DFT results

* NaLuS2 in R-3m, +1.5% uniaxial strain along [1-100]: DFT-PBE calculated lowest direct bandgap 3.329 eV
* willemite-II Si3N4, uniaxial [001] strain of +3%: DFT-PBE volume per atom 9.8 Å3/atom; vs expt.: unstrained Si3N4 (P63/m): volume = 10.40 Å³/atom (295 K, diffraction)